Simulation summary

According to DFT (PBE), Bi1 Li1 Sr1 (space group Pnma) has a theoretical minimum direct band gap of 0.62 eV.
According to hybrid DFT (HSE06), LaNbO4 (space group I41/a) has a theoretical minimum direct band gap of 5.84 eV. As measured, LaNbO4 (monoclinic fergusonite, C2/c) has a band gap of 4.35 eV (powder, UV-vis diffuse reflectance).
According to DFT (r2SCAN), Cs1 S6 Ta2 Tl1 (space group Cm) has a heat of formation of -1.14 eV/atom.
According to hybrid DFT (HSE06), Al1 F4 Tl1 (space group C2/c) has a theoretical energy band gap of 5.50 eV.
According to DFT (r2SCAN), IrAu3Zn4 (space group I4/mmm) has a shear modulus G of 44 GPa and an elastic modulus of 120 GPa.
At the r2SCAN+U level, Fe1 O7 P2 (space group P2_1) shows a highest magnetic moment on any atom of 4.05 μ_B, a magnetisation μ0M of 0.00 T and a lowest energy among non-FM spin configurations, referenced to FM of -26 meV per magnetic atom.
According to DFT (r2SCAN), Os1 Ta1 W1 (space group P4mm) has a total magnetic moment per atom of 0.00 μB/atom.
At the DFT (PBE) level, B6 Re1 W2 (space group Cmcm) (NM calculation) shows a heat of formation of -0.39 eV/atom.